DFT results

alpha-cristobalite SiO2 in P41212
functional: r²SCAN
B0: 15 GPa
measured: bulk modulus = 16.4 GPa (single crystal, Brillouin scattering)

KIrO₂ in R3̄m
functional: r²SCAN
ρ: 8.49 g cm⁻³
ΔE vs. competing phases: 50 meV atom⁻¹
cohesive energy per atom: 4.54 eV/atom

TaNb₃Pt₄In₃Ga in I222
functional: r2SCAN+rVV10
B0: 175 GPa

LiSr₂Mg₂GaN₄ in C2/m
functional: r²SCAN
magnetic moment: 0.00 μ_B/atom

W₉Ru₂PtC₈ in P6̄m2
functional: r²SCAN
magnetic moment: 0.00 μ_B/atom

Ge2Si in Pmma, (001) surface
functional: r²SCAN
IP: 4.83 eV

CaLaMgTaO6 in Pc, (10-1) surface
functional: r²SCAN
surface energy γ: 1.44 J/m2

Cd2Zn5I12 in P21/m
functional: r2SCAN+rVV10
ΔHf: -0.62 eV/atom